C4 Mo3 Nb3 in P4mm, #99, pressure: 2.5 GPa | AM05 | D(E) averaged from about 0.2 eV below to about 0.2 eV above E_F: 0.475 states/eV per atom
NiAs-type SnCu in P63/mmc, -0.5% uniaxial strain along [0001] | PBEsol | V/N: 18.2 Å³ per atom; vs lab value: unstrained SnCu (P63/mmc): volume = 19.33 Å³/atom (diffraction)